DFT results

formula	space group	case	functional	remark	result	lab value
La5Si3	P63/mcm	-	GGA-PBEsol	-	calculated band gap 0.00 eV	La5Si3 (I4/mcm): band gap = 0 eV (a metal, no gap)
GeSi2O6	C222	-0.8% [100] uniaxial strain	MACE-MPA-0 (machine-learned potential)	-	volume 14.8 Å³/atom	-
Ti3Ag	Pm-3m	-	revPBE	-	density of states at the Fermi level 2.376 states/eV per atom; mean Fermi velocity 1.408 10⁵ m/s	-
ZnSnO2	P4mm	-	HSE06@PBE	-	calculated smallest direct gap 2.488 eV	-
YGaTe2H2	Pmm2	-	GGA-PBEsol	doubtful	mean distance to the nearest neighbour 2.309 Å; lattice constant c 7.819 Å	-
Ge2SiC	Pmm2	-	GGA-PBE	-	longest distance from Ge to its first shell of neighbours 2.515 Å	-
MgO (magnesium oxide)	-	-	LDA+U	-	volume 9.0 Å³/atom	volume = 9.33 Å³/atom (diffraction)
Sn2ZrTiO6	P4mm	-	MACE-MPA-0 (machine-learned potential)	doubtful: it relaxed to a cell whose proportions differ from the given one's by over 8%	volume 15.0 Å³/atom	-
FePtPdNi	Pmmm	+2% [010] uniaxial strain	GGA-PBE	-	density of states within about 0.2 eV of the Fermi level 0.802 states/eV per atom; mean Fermi velocity 3.168 10⁵ m/s; spin polarisation near the Fermi level -57.99 %; largest spin moment on one atom 3.295 μB; energy relative to the unstrained cell 2.921 meV/atom; uniaxial stress, positive in tension 3.337 GPa	-
cubic potassium niobate	-	-	GGA-PBEsol	-	formation energy -2.60 eV/atom	KNbO3 (orthorhombic perovskite, Amm2): formation enthalpy = -1336 kJ/mol (powder, 298 K, oxide melt solution calorimetry with thermochemical cycle)
ZnTlInO4	R3m	-	SevenNet-l3i5+D3(BJ) (machine-learned potential)	-	formation energy -1.22 eV/atom	-
InBSb2	R3m	-	DFT-LDA	without LO-TO splitting	highest zone-center phonon frequency 531 cm-1	-
CuPt-ordered In0.5Ga0.5Sb	-	-	GGA-PBEsol	doubtful	elastic Debye temperature 211.9 K	-
Li2CdSiS4	I-4	-	r2SCAN meta-GGA	-	lowest optical phonon at the zone centre (negative if imaginary) 89.53 cm⁻¹	-
CsCl-type lithium auride	-	-	PBE+D3(BJ)	-	volume 14.1 Å³/atom	-
MgNb3	Pm-3n	+1% biaxial strain in the (001) plane	GGA-PBEsol	-	density 7.036 g/cm³; mean distance to the nearest neighbour 2.638 Å; shortest distance from Nb to its first shell of neighbours 2.537 Å; longest distance from Nb to its first shell of neighbours 3.239 Å; strain normal to the (001) plane -1.760 %	-
FeRu3PtNi3	P-4m2	-	PET-OMat-S (machine-learned potential)	-	bulk modulus 214 GPa	-
BaCaHf2O6	P4/mmm	pressure: 10 GPa	r2SCAN meta-GGA	doubtful	hole mass (harmonic mean over directions) 1.238 m_e	-
GaSe (gallium selenide)	-	nanosheet	LAK	without LO-TO splitting	highest zone-center phonon frequency 321 cm-1	-
orthorhombic ruthenium diboride	-	biaxial ε_∥ = +1.6%, (001) plane	GGA-PBEsol	-	calculated band gap 0.00 eV	unstrained RuB2 (Pmmn): band gap = 0 eV (a metal, no gap)
Cd2MgS3	P3m1	biaxial ε_∥ = +1.2%, (0001) plane	GGA-PBEsol	-	calculated smallest direct gap 1.457 eV	-
MgZnSbI	P3m1	-	SevenNet-0 (machine-learned potential)	doubtful: it relaxed to a cell whose proportions differ from the given one's by over 8%	lowest optical phonon at the zone centre (negative if imaginary) 28.03 cm⁻¹	-
Ru7Ni3	Amm2	-	PET-OMat-S (machine-learned potential)	-	bulk modulus 262 GPa	-
K2OsI5Br	I4mm	-	r2SCAN meta-GGA	-	density of states within about 0.2 eV of the Fermi level 0.257 states/eV per atom; spin polarisation near the Fermi level -99.75 %; largest spin moment on one atom 1.563 μB	-
SiC (silicon carbide)	P3m1	-	GGA-PBE	-	lattice constant a 3.093 Å; lattice constant c 12.65 Å; density 3.175 g/cm³; mean distance to the nearest neighbour 1.894 Å; shortest distance from Si to its first shell of neighbours 1.893 Å; longest distance from Si to its first shell of neighbours 1.903 Å	SiC (6H, P63mc): density = 3.22 g/cm³ (ceramic, hot pressed, 92% 6H with minor other polytypes, minimal porosity)
MnSe	R-3m	+1.5% biaxial strain in the (0001) plane	PET-OMat-S (machine-learned potential)	-	energy relative to the unstrained cell 2.603 meV/atom; mean in-plane stress, positive in tension 1.413 GPa	-
Y2Ga2AlInN6	P1	P1 order with 43% unlike pairs	PET-MAD-S 1.6+D3(BJ) (machine-learned potential)	-	energy relative to the P1 order with 71% unlike pairs 0.556 meV/atom	-
FeNi3	I4/mmm	-	WC	-	net magnetic moment 1.15 μB/atom	FeNi3 (Pm-3m): saturation moment per atom = 1.183 μB (magnetic induction)
MnCoPtNi5	Immm	-	PET-OMat-S (machine-learned potential)	-	lowest optical phonon at the zone centre (negative if imaginary) 87.53 cm⁻¹	-
MgZnCd2O4	Cmc21	-	SCAN	-	calculated band gap 0.95 eV	-
ordered Mg0.25Zn0.75O	P3m1	-2% [0001] uniaxial strain	GGA-PBE	-	volume 12.3 Å³/atom	-
ordered Mg0.6Zn0.4O	R-3m	+3% [0001] uniaxial strain	DFT-LDA	-	hole mass (harmonic mean over directions) 1.143 m_e	-